DFT results

* CsN3 (space group R-3m, no. 166): DFT-PBEsol mean electron mass 0.83 m_e
* WC-type NbN (space group P-6m2, no. 187), at a pressure of 7.5 GPa: DFT-r2SCAN elastic constant C33 859.4 GPa, elastic constant C44 244.2 GPa, Poisson's ratio (Hill average) 0.230, longitudinal speed of sound in a polycrystal 9.045 km/s, transverse speed of sound in a polycrystal 5.359 km/s, elastic Debye temperature 803.7 K; vs lab value: NbN (hexagonal epsilon-NbN, P63/mmc) at ambient pressure: Poisson's ratio = 0.272 (ceramic, 300 K, ultrasonic interferometry), longitudinal speed of sound = 8.77 km/s (ceramic, 300 K, ultrasonic interferometry), transverse speed of sound = 4.91 km/s (ceramic, 300 K, ultrasonic interferometry), Debye temperature = 738 K (ceramic, 300 K, from elastic constants, ultrasonic interferometry)
* Y2SnC (space group R-3m): PET-OMat-S (machine-learned potential) (remark: without LO-TO splitting) top optical phonon 431 cm-1
* Y2NBr3 (space group C2/m, no. 12): DFT-PBEsol transverse speed of sound in a polycrystal 1.600 km/s, elastic Debye temperature 178.0 K